{"formula": "monoclinic Ba2ZnBiN (barium zinc bismuth nitride)", "sg": "P2_1/m", "xc": "r2SCAN+rVV10", "magnetic moment per atom [μ_B/atom]": 0.00}
{"formula": "1T-HfS2", "sg": "P-3m1", "xc": "r2SCAN+rVV10", "magnetic moment per atom [μ_B/atom]": 0.00}
{"formula": "orthorhombic TiRhAs (titanium rhodium arsenide)", "sg": "Pnma", "xc": "r2SCAN+rVV10", "magnetic moment per atom [μ_B/atom]": 0.00}
{"formula": "orthorhombic La3Ir2Cu2Zn4 intermetallic", "sg": "Immm", "xc": "DFT (r2SCAN)", "magnetic moment per atom [μ_B/atom]": 0.00}
{"formula": "trigonal PbAs2O6", "sg": "P-31m", "xc": "DFT (r2SCAN)", "magnetic moment per atom [μ_B/atom]": 0.00}
{"formula": "orthorhombic LaSi (lanthanum silicide)", "sg": "Cmcm", "xc": "DFT (r2SCAN)", "magnetic moment per atom [μ_B/atom]": 0.00}
{"formula": "CsTi2Se4", "sg": "R-3m", "xc": "DFT (PBE)", "magnetic moment per atom [μ_B/atom]": 0.00}
{"formula": "tetragonal ThOSe", "sg": "P4/nmm", "xc": "DFT (r2SCAN)", "magnetic moment per atom [μ_B/atom]": 0.00}
{"formula": "cubic LiPtInSn intermetallic", "sg": "F-43m", "xc": "r2SCAN+rVV10", "magnetic moment per atom [μ_B/atom]": 0.00}
{"formula": "cubic NpAl2 intermetallic", "sg": "Fd-3m", "xc": "DFT (r2SCAN)", "magnetic moment per atom [μ_B/atom]": 0.00, "measured": "saturation moment per atom 0.4033 μB (bulk magnetization)"}
{"formula": "orthorhombic LaScS3 (lanthanum scandium sulfide)", "sg": "Pnma", "xc": "r2SCAN+rVV10", "magnetic moment per atom [μ_B/atom]": 0.00}
{"formula": "monoclinic PbAuBr3 (lead gold bromide)", "sg": "P2_1/c", "xc": "r2SCAN+rVV10", "magnetic moment per atom [μ_B/atom]": 0.00}